Calculated properties

Task: estimate the HSE result for Ga5Al2As4Sb3 (space group R3m, rhombohedral).
Answer: calculated bandgap energy 0.29 eV

Task: estimate the HISS result for indium thiobromide (InSBr) (space group Pmn21, orthorhombic).
Answer: calculated bandgap energy 3.17 eV

Task: estimate the HISS result for rubidium sodium iodide (Rb3Na2I5) (space group Immm, orthorhombic).
Answer: calculated bandgap energy 4.75 eV

Task: estimate the DD-RSH-CAM result for magnesium zinc oxide (MgZn2O3) (space group I4/mmm, tetragonal) (at 4.5 GPa).
Answer: calculated bandgap energy 4.95 eV
Measurements on MgZn2O3 (alloy, P63mc) find a band gap of 3.99 eV (film, optical transmission).

Q: What does HSE give for MgSn2 (space group C2/m)?
A: The calculated bandgap energy is 0.00 eV.

Task: estimate the r²SCAN result for KBiS2 (space group R3m) (at 3 GPa).
Answer: calculated bandgap energy 1.77 eV
In the lab, KBiS2 (R-3m) at ambient pressure shows a band gap of 1.55 eV (powder, diffuse reflectance).

Task: estimate the HSE06+D3 result for PdSe2Br6 (space group P-1, triclinic) (at 4 GPa).
Answer: calculated bandgap energy 2.04 eV

Q: What does revTPSS give for intermetallic Hf4ZnGa (space group I422, tetragonal)?
A: The calculated bandgap energy is 0.00 eV.

Q: What does HSE give for gallium aluminum phosphide (GaAl4P5) (space group I-4, tetragonal)?
A: The calculated bandgap energy is 2.30 eV.

Q: What does HSEsol+SOC give for zirconium(IV) telluride (ZrTe2) (space group R-3m, rhombohedral)?
A: The calculated bandgap energy is 0.00 eV.

Task: estimate the HSE result for MnCo5Pt2 (space group I4/mmm).
Answer: calculated bandgap energy 0.00 eV

Task: estimate the M06-SX result for rock salt magnesium telluride (+1.5% (111) biaxial strain).
Answer: calculated bandgap energy 1.13 eV
Experimentally, unstrained MgTe (phase not stated) has a band gap of 3.5 eV (approximate value).